Computed values

| compound | symmetry | case | functional | atomic volume [A^3/atom] | experiment |
|---|---|---|---|---|---|
| cubic CoRhFeSi | #216 | -1% strain applied along the [001] axis | MACE-MPA-0 (machine-learned potential) | 12.2 | - |
| rhombohedral AgPdSrMg | #160 | - | r2SCAN meta-GGA | 24.6 | - |
| monoclinic Ca4PBiBr2 | #10 | - | r2SCAN meta-GGA | 30.1 | - |
| B2 ruthenium aluminide | #221 | - | r2SCAN+rVV10 | 13.2 | volume 13.39 Å³/atom (diffraction) |
| monoclinic Cu3Ag2Ir | #10 | - | SevenNet-l3i5 (machine-learned potential) | 14.4 | - |
| monoclinic Mg3Sr3Ca4Ba2 | #12 | - | r2SCAN meta-GGA | 43.7 | - |
| B2 CoTi | #221 | +3% biaxial strain parallel to (110) | r2SCAN meta-GGA | 13.8 | - |
| tetragonal Pb4AgNi | #123 | - | HSE06 hybrid DFT | 25.9 | - |
| La2Rh4NiPdB2 | I4/mmm | +1.5% uniaxial strain along [001] | r2SCAN meta-GGA | 15.4 | - |
| cubic Rh3Sc | #221 | - | DFT (PBEsol) | 14.5 | volume 14.93 Å³/atom (diffraction) |
| tetragonal Zr3Ag | #139 | - | DFT (PBEsol) | 20.5 | Zr3Ag (P4/mmm): volume 20.78 Å³/atom (diffraction) |
| tetragonal Au2Nb3 | #139 | +2.4% biaxial strain parallel to (001) | HSE06 hybrid DFT | 18.0 | unstrained Au2Nb3 (I4/mmm): volume 17.34 Å³/atom (diffraction) |
| cubic InIrZrMg | #216 | +3% biaxial strain parallel to (001) | LAK | 19.0 | - |
| MgPb3SnS5 | R3m | -1.2% uniaxial strain along [0001] | r2SCAN+SOC | 24.2 | - |
| cubic Sn3Rh4Nb4Sb | #215 | +1% biaxial strain parallel to (111) | PET-OMat-S (machine-learned potential) | 20.1 | - |
| monoclinic B2BrI5 | #6 | at a pressure of 8 GPa | HSE06+D3 | 26.3 | - |
| SiGe | R-3m | -1.5% biaxial strain in the (0001) plane | r2SCAN meta-GGA | 20.8 | - |
| tetragonal Al3Cu3NbTa | #99 | - | DFT (PBEsol) | 14.5 | - |
| orthorhombic RhIr2Ru3Mo2 | #38 | - | PET-OMat-S (machine-learned potential) | 14.3 | - |
| MnP-type PdSi | Pnma | -2.4% uniaxial strain along [001] | MS0 | 14.5 | unstrained PdSi (Pnma): volume 14.51 Å³/atom (diffraction) |
| orthorhombic Zn2CdMgO4 | #25 | - | r2SCAN meta-GGA | 12.8 | - |
| orthorhombic MgGaNiRu | #47 | - | optB86b-vdW | 13.4 | - |
| monoclinic SnCd2Cs2Te4 | #12 | -3% strain applied along the [100] axis | MACE-MPA-0 (machine-learned potential) | 39.7 | - |
| orthorhombic Ni2Sc2Ge | #71 | +1% biaxial strain parallel to (010) | r2SCAN+rVV10 | 15.7 | - |